* Cd3ZnTe4 in Cmmm: PET-MAD-S 1.6 (machine-learned potential) volume 27.5 Å^3/atom
* Ni2RuGe in Fm-3m: PBE volume 12.5 Å^3/atom
* LiCdCoF6 in P-31c, spins ferromagnetic: PBE volume 12.5 Å^3/atom
* CdPbSe2 in P-4m2: PBEsol volume 33.3 Å^3/atom
* KRbFe4As4 in Cmmm: SevenNet-l3i5 (machine-learned potential) volume 20.5 Å^3/atom
* InGa5SbAs5 in P3m1: PBE volume 26.0 Å^3/atom
* pyrophanite (TiMnO3): PBE (remark: not the ground state) volume 11.0 Å^3/atom [observed: volume = 10.89 Å³/atom (diffraction)]
* CuBr in Pa-3, under 6 GPa pressure: GFN1-xTB (tight binding) volume 20.0 Å^3/atom [observed: CuBr (F-43m) at ambient pressure: volume = 23.03 Å³/atom (diffraction)]
* Ta2TiC3 in P-3m1: PBE volume 10.9 Å^3/atom
* Mn2FeO3 in P2/m, under biaxial strain of -2.25% in the (001) plane: MACE-MPA-0 (machine-learned potential) volume 11.2 Å^3/atom
* Li2Cu2MoS4 in I-42m: PBE volume 18.7 Å^3/atom
* ScSb3Se4Te2 in R3m, under biaxial strain of -0.5% in the (0001) plane: PBE+D3(BJ) volume 27.1 Å^3/atom